## tetragonal tungsten(VI) oxide (P4/ncc, #130)
DFT (r2SCAN) results
formation energy: -2.31 eV per atom
experiment: WO3 (P21/c): formation enthalpy -842.91 kJ/mol (single crystal, 298.15 K, bomb calorimetry)

## CuLaBaS3(301) surface (Pnma, #62)
DFT (r2SCAN) results
surface energy: 0.59 J/m²

## ZrThCu2N2Se2 (Pmma, #51)
hybrid DFT (HSE06) results
net magnetic moment: 0.00 μB per atom

## Zn20BeS20 (P1)
hybrid DFT (HSE06) results
calculated band gap: 2.82 eV

## GdBaO2F (Imma, #74)
a calculation of Ce³⁺'s light (PBEsol ΔSCF and a learned potential's force constants) results
width of each of Ce³⁺'s two emission bands at 300 K: 501 meV

## GaTlO2 (P21/m, #11)
DFT (r2SCAN) results
net magnetic moment: 0.00 μB per atom

## PdOsEr2 (Fm-3m, #225)
DFT (r2SCAN) results
formation energy: -0.66 eV per atom

## silicon carbide (Pnma, #62)
DFT (r2SCAN) results
formation energy: -0.25 eV per atom
experiment: SiC (cubic, beta, F-43m): formation enthalpy -65.3 kJ/mol (298.15 K)